Computed values

Q: What does r²SCAN give for a (0001)-oriented KLa4NbO15Ti3 surface (space group No. 147)?
A: The ionization energy is 5.46 eV.

Task: estimate the isotropic Eliashberg theory in r²SCAN result for AgAl3Ca2 (space group No. 166).
Answer: superconducting temperature by isotropic Eliashberg theory in r2SCAN 0.3 K

Q: What does r²SCAN+rVV10 with independent particles and HSE06's gap, where absorption reaches 1 per μm give for I5KSn2 (space group No. 140) (remark: by direct transitions alone, 0.42 eV above the indirect gap)?
A: The photon energy at which absorption reaches 1 per μm is 2.42 eV.

Task: estimate the r²SCAN+rVV10 result for CaSiF6 (space group R-3).
Answer: density 3.03 g/cm³, energy above competing phases -71 meV/atom and cohesive energy 5.35 eV/atom
Experimentally, CaSiF6 (phase not stated) has a density of 2.662 g/cm³ (290.7 K).

Task: estimate the r²SCAN+rVV10, from the Fermi surface result for TaWTe (space group P4/nmm).
Answer: mean plasma frequency 3.80 eV

Q: What does r²SCAN+rVV10, averaged at 300 K give for AuKMn2P2 (space group No. 107)?
A: The mean hole mass is 0.44 mₑ.

Q: What does r²SCAN give for Pt5Zn3 (space group No. 65)?
A: The formation energy is -0.50 eV/atom.

Task: estimate the r²SCAN result for LiAu2 (space group I4/mmm).
Answer: density 13.86 g/cm³, energy above competing phases 46 meV/atom, cohesive energy 3.19 eV/atom and states at Fermi level 0.22 per eV per atom

Task: estimate the r²SCAN result for BiPoY2 (space group No. 166).
Answer: phonon-limited resistivity at 300 K 30.9 μΩ cm

Task: estimate the r²SCAN result for N4Na2NbV (space group No. 99).
Answer: volume 13.9 Å³/atom

Q: What does r²SCAN+D4 with independent particles and r²SCAN+D4's gap give for Ge2Sb2Te5 (space group Cm)?
A: The electronic permittivity by independent particles is 35.84 and the spread of the onset of absorption between polarisations is 0.23 eV.
Experiment gives Ge2Sb2Te5 (alloy, Fm-3m) an electronic permittivity of 37.1 (film, FTIR reflectance and ellipsometry).

Q: What does r²SCAN give for RbK2(SeO3)F (space group Cm)?
A: The volume is 19.6 Å³/atom.

Task: estimate the r²SCAN, at 300 K with vibrations result for Ag7Sn (space group No. 225).
Answer: volume at 300 K with vibrations by r2SCAN 18.35 Å³ per atom

Q: What does r²SCAN+rVV10 give for ZnSi3P4 (space group P2/m)?
A: The density is 2.73 g/cm³, the energy above competing phases is 106 meV/atom and the cohesive energy is 3.97 eV/atom.

Task: estimate the the learned potential PET-MAD, at its own relaxed structure and not DFT's result for GeIrLi3 (space group No. 160).
Answer: volume, as a learned potential alone relaxes it 14.01 Å³ per atom, formation energy, as a learned potential alone relaxes it -0.412 eV per atom and energy above rivals, as a learned potential alone relaxes it 4 meV per atom

Q: What does GGA-PBEsol give for CaPd3P (space group Pm-3m)?
A: The density is 7.01 g/cm³ and the states at Fermi level is 0.46 per eV per atom.

Task: estimate the r²SCAN result for ThNi3Zn2 (space group Cmmm).
Answer: formation energy -0.38 eV/atom

Q: What does r²SCAN give for cubic CuLaO3?
A: The largest atomic moment is 0.67 μB, the magnetisation is 0.00 T and the lead of parallel spins over the best other order is -52 meV per magnetic atom.

Task: estimate the r²SCAN result for B2OsPrRe (space group No. 22).
Answer: volume 15.4 Å³/atom

Q: What does r²SCAN give for NTiZr (space group No. 74)?
A: The volume is 14.5 Å³/atom.

Task: estimate the r²SCAN result for LiBiPt2O4 (space group P4/nmm).
Answer: formation energy -1.14 eV/atom

Task: estimate the r²SCAN result for ordered GeTe0.5Se0.5 (space group No. 8).
Answer: net magnetic moment 0.00 μB/atom

Q: What does HSE give for F6Rb3Y (space group No. 139) (remark: without LO-TO splitting)?
A: The highest zone-center phonon frequency is 481 cm-1.

Q: What does GGA-PBEsol give for NaSbS2 (space group R-3m) (remark: without LO-TO splitting)?
A: The highest zone-center phonon frequency is 253 cm-1.

Task: estimate the HSE result for Ca3N2 (space group C2/m).
Answer: calculated least direct gap 2.48 eV
Experimentally, Ca3N2 (α, anti-bixbyite, Ia-3) has a band gap of 1.55 eV.

Q: What does r²SCAN give for LiTh3AsO5 (space group R-3m)?
A: The density is 8.76 g/cm³, the energy above competing phases is 44 meV/atom and the cohesive energy is 7.06 eV/atom.

Task: estimate the GGA-PBEsol result for As2BaOs2 (space group No. 139).
Answer: phonon-limited resistivity at 300 K along the best direction 39.56 μΩ cm, ratio of the highest to the lowest resistivity by direction 6.71, phonon-limited resistivity at 77 K by Ziman's formula 11.58 μΩ cm, rise of the phonon-limited resistivity with temperature at 300 K 0.35 % per K, Drude lifetime of the electrons at 300 K 10.4 fs and plasma energy in PBEsol 2.92 eV

Task: estimate the HSE result for N3NaZr2 (space group No. 71).
Answer: calculated band gap 1.80 eV

Task: estimate the r²SCAN+rVV10 result for Cs2RbAu3P2 (space group R-3m).
Answer: lowest optical vibration at Γ 37 cm⁻¹ and highest vibration at Γ, with the longitudinal shift 325 cm⁻¹

Q: What does r²SCAN give for NiCu2Zn (space group P4/mmm)?
A: The volume is 11.5 Å³/atom.
In experiments on NiCu2Zn (P4/mmm), the volume is 12.01 Å³/atom (diffraction).

Task: estimate the GGA-PBEsol result for Ca2F18Pb7 (space group No. 136) (remark: without LO-TO splitting).
Answer: highest zone-center phonon frequency 350 cm-1

Q: What does HSE give for Ba5Au2O8 (space group I4/mmm)?
A: The calculated band gap is 2.85 eV.